First-principles data

When BaCo(CO3)2 (R-3m) is calculated with r2SCAN, the volume is 12.2 Å³ per atom.
We ran r2SCAN+rVV10 on Cs2CuTaS4 (Fddd) and found that its volume is 30.1 Å³ per atom.
When K4ZnBi2 (C222_1) is calculated with r2SCAN+rVV10, the volume is 39.8 Å³ per atom. When K4ZnBi2 (C2221) is measured, the volume is 40.82 Å³/atom (293 K, diffraction).
We ran r2SCAN+rVV10 on NaZnAs (P4/nmm) and found that its volume is 19.9 Å³ per atom.